Calculated properties

| Formula | Space group | Case | Functional | Remark | Result | lab value |
|---|---|---|---|---|---|---|
| omeiite (OsAs2) | Pnnm | - | LAK | - | average volume per atom 17.6 A^3/atom | volume = 16.82 Å³/atom (diffraction) |
| Lu2InSe | R-3m | - | PET-MAD-S 1.6 (machine-learned potential) | - | average volume per atom 24.4 A^3/atom | - |
| TiO2(B) | - | - | MACE-MPA-0 (machine-learned potential) | - | average volume per atom 12.3 A^3/atom | TiO2 (P42/mnm): volume = 10.39 Å³/atom (diffraction) |
| GaBiS3 | P21/m | - | HSE06 | - | mean Ga–neighbor distance (6 nearest neighbors) 2.473 Å | - |
| RbLiZnF6 | P312, no. 149 | uniaxial strain ∥ [0001]: +1.5%, transverse dimensions constant | LDA | - | theoretical VBM–CBM gap 0.00 eV | - |
| TiRu2IrAl2 | Cmmm, no. 65 | - | PET-OMAD-S (machine-learned potential) | - | average volume per atom 13.5 A^3/atom | - |
| Na3LuCl6 | R3, no. 146 | - | HSE06 | - | theoretical VBM–CBM gap 6.80 eV | - |
| IrRhPt4Al4 | C2/m, no. 12 | - | AM05 | - | average volume per atom 14.9 A^3/atom | - |
| Pb5STe4 | R3m | - | HSE06 | without LO-TO splitting | highest Γ-point phonon frequency 209 cm-1 | - |
| Cu4ZrS4 | I-42m, no. 121 | - | HISS | - | theoretical min. direct gap 3.352 eV | - |
| La2Ir2Ni | Immm | +3% biaxial strain in the (001) plane | PET-OMat-S (machine-learned potential) | without LO-TO splitting | highest Γ-point phonon frequency 186 cm-1 | - |
| Pb3SnS2Se2 | Cmmm | - | HISS+SOC | - | average volume per atom 26.9 A^3/atom | - |
| MoSSe | P2_1/m, no. 11 | cell parameters taken from SnSSe | HSE06 | - | total magnetic moment per atom 0.67 μB per atom | - |
| Na2InAlSe3S | P1, no. 1 | - | PBEsol | - | static dielectric constant κ 8.6 | - |
| K2Li4LaAcAs4 | C2/m, no. 12 | under biaxial strain of +1% in the (001) plane, other dimensions fixed | HISS+SOC | - | theoretical min. direct gap 1.640 eV | - |
| MgSn2WO6 | R3, no. 146 | - | AM05 | doubtful: it includes the strain energy of another functional's geometry | formation energy per atom -1.90 eV/atom | - |